Within SevenNet-l3i5 (machine-learned potential), rock-salt NaF (001) (7.0 Å film) is found to have a γ_surf of 0.27 J/m2. Within PBE+D3(BJ), HfSn4S10 (C2/m, #12) is found to have a cell volume per atom of 22.4 Å³ per atom. A neutral Ga vacancy (site 5 of 8) in Ga2TeSe (P3m1) (48-atom cell, from the pure elements) was studied in PET-MAD-S 1.6+D3(BJ) (machine-learned potential), where its formation enthalpy equals 2.34 eV. hexagonal GaN (10-10) (5.6 Å film) was studied in PW91, where its IP equals 5.80 eV. As measured, GaN (P63mc) has an ionisation energy of 7.5 eV (p-type; sum of electron affinity and band gap). NiSbSe (001) (P2_13, #198) (12.1 Å film) was studied in r²SCAN, where its work function Φ equals 4.70 eV. CSi2 (Cm, #8) was studied in PET-OMAD-S (machine-learned potential), where its cell volume per atom equals 13.3 Å³ per atom. hcp Cu (0001) (8.2 Å film) was studied in EAM (force field), where its γ_surf equals 1.51 J/m2. As measured, Cu (Fm-3m) has a mean surface energy of 1.725 J/m² (crystal-vapour). A sheet of PdSeO3 (P21/m) (2 layers) was studied in DFT-LDA (remark: doubtful: it includes the strain energy of another functional's geometry), where its cleaving energy equals 0.38 J/m2. Within HSE06@PBE, MgZnGa4O8 (F-43m, #216) is found to have a calculated electronic band gap of 4.61 eV. Measurements on MgZnGa4O8 (alloy, Fd-3m) find a band gap of 4.75 eV (optical absorption). Within RPBE, the (110) surface of rock-salt PbSe (Fm-3m) (11.0 Å film) is found to have a CBM depth below vacuum of 4.15 eV. Experiment gives PbSe (Fm-3m) an electron affinity of 4.2 eV. Mg2STe (010) (Cm, #8) (10.8 Å film) was studied in HSE, where its calculated electronic band gap equals 3.12 eV. Within GGA-PBE, a neutral Si vacancy (site 8 of 8) in HfTi7Si8 (Pm, #6) (32-atom cell) is found to have a density of states within about 0.4 eV of the Fermi energy of 0.544 states/eV per atom. Ga4Sb3As (P-43m, #215) was studied in GGA-PBE, where its cell volume per atom equals 28.4 Å³ per atom. Within PBE+D3(BJ), a 2D sheet of AlNbTe4 (P2/m, #10) (1 layer) is found to have a work function Φ of 4.92 eV. Within HSEsol, SrPbHfTiO6 (I-4, #82) (remark: doubtful: it includes the strain energy of another functional's geometry) is found to have a ΔE_mix vs. I4/m Sr2HfTiO6 and I4/m Pb2HfTiO6 of -0.673 meV atom⁻¹. Within GGA-PBEsol, TiSi (Cmmm, #65) is found to have a cell volume per atom of 14.1 Å³ per atom.